PET-MAD-S 1.6 (machine-learned potential) gives Cd1 Hg3 Te4 in No. 215 an average volume per atom of 35.5 Å3/atom.

PBEsol predicts that Fe1 Ni2 Pt1 in No. 47 (+0.8% isotropic strain within the (001) plane) has an average volume per atom of 12.0 Å3/atom.

rev-vdW-DF2 gives YPt2 in Fd-3m an average volume per atom of 18.7 Å3/atom. In the lab, it shows a volume of 18.22 Å³/atom (diffraction).

PBEsol gives SnGe in Imm2 (+2.4% biaxial strain in the (100) plane) an average volume per atom of 29.4 Å3/atom.

LDA gives Co1 Se4 V1 in No. 65 (under 5 GPa pressure) an average volume per atom of 17.4 Å3/atom.

r2SCAN predicts that BaCaZr2O6 in P4/mmm has an average volume per atom of 14.4 Å3/atom.

LDA gives Mg1 Mn2 S4 in No. 227 (-1.5% strain applied along the [110] axis) an average volume per atom of 16.5 Å3/atom.

PBE gives Co2 Er1 In3 in No. 63 an average volume per atom of 19.2 Å3/atom.

rVV10 gives Ge1 Sn1 Te2 in No. 31 (-0.75% isotropic strain within the (010) plane) an average volume per atom of 31.6 Å3/atom.

PET-MAD-S 1.6 (machine-learned potential) predicts that Al3 Ga5 N8 in No. 156 (+1% strain applied along the [1-100] axis) has an average volume per atom of 11.1 Å3/atom.

PBEsol predicts that RuGe in Pnma has an average volume per atom of 14.5 Å3/atom.

PET-OMAD-S (machine-learned potential) gives beta-Si3N4 (-0.8% isotropic strain within the (11-20) plane) an average volume per atom of 10.4 Å3/atom. In experiments on unstrained Si3N4 (P63/m), the volume is 10.40 Å³/atom (295 K, diffraction).

PET-MAD-S 1.6 (machine-learned potential) predicts that Ge1 N2 Tl1 in No. 194 has an average volume per atom of 16.2 Å3/atom.

PBEsol gives Co7Cu in C2/m (+0.5% uniaxial strain along [001]) an average volume per atom of 10.6 Å3/atom.

r2SCAN predicts that PtPdGeSi in P21/m (-0.5% biaxial strain in the (100) plane) has an average volume per atom of 15.6 Å3/atom.

r2SCAN gives B2 NiMn in Pm-3m (at 16 GPa) an average volume per atom of 11.4 Å3/atom. As measured, NiMn (Pm-3m) at ambient pressure has a volume of 13.23 Å³/atom (diffraction).

optB88-vdW gives Ge3 S4 Sn1 in No. 6 (-1% strain applied along the [100] axis) an average volume per atom of 23.1 Å3/atom.

SCAN gives Hg1 Pt3 in No. 221 (+0.8% isotropic strain within the (111) plane) an average volume per atom of 16.0 Å3/atom.

PBEsol predicts that Hf1 N1 O1 Sn1 in No. 160 has an average volume per atom of 15.6 Å3/atom.

rev-vdW-DF2 predicts that B7 N8 Sc1 in No. 38 has an average volume per atom of 9.6 Å3/atom.

PBE gives CoFeNi2 in P4mm an average volume per atom of 11.1 Å3/atom.

SevenNet-l3i5 (machine-learned potential) predicts that Cd3 Hg3 Mg2 O8 in No. 6 has an average volume per atom of 16.3 Å3/atom.

PBE gives Ga1 In1 P2 in No. 31 (-1.5% isotropic strain within the (001) plane) an average volume per atom of 23.1 Å3/atom.

r2SCAN predicts that Nb1 O8 Ta1 W2 in No. 35 (-1% isotropic strain within the (010) plane) has an average volume per atom of 11.4 Å3/atom.

LDA gives Hg2 S1 Te1 in No. 156 (+1% isotropic strain within the (0001) plane) an average volume per atom of 29.3 Å3/atom.

PET-OMat-S (machine-learned potential) gives Hf2 Nb1 O8 Zr1 in No. 25 (+2% isotropic strain within the (001) plane) an average volume per atom of 11.6 Å3/atom.

PBE gives MoCrTe6 in Fm-3m an average volume per atom of 37.3 Å3/atom.

PBEsol gives Hf1 O8 Ti1 Zr2 in No. 12 an average volume per atom of 12.0 Å3/atom.

PBEsol gives Ge1 Pd3 Si2 Ti3 in No. 189 (-2.4% isotropic strain within the (0001) plane) an average volume per atom of 14.5 Å3/atom.

PBE predicts that orthorhombic FeS2 (+1.5% isotropic strain within the (001) plane) has an average volume per atom of 13.9 Å3/atom. In the lab, unstrained FeS2 (Pnnm) shows a volume of 13.61 Å³/atom (diffraction).

SevenNet-0 (machine-learned potential) predicts that Mo1 N2 Nb1 in No. 187 (+1% isotropic strain within the (0001) plane) has an average volume per atom of 10.9 Å3/atom.

PET-OMAD-S (machine-learned potential) predicts that Si7 Sn1 in No. 160 has an average volume per atom of 21.6 Å3/atom.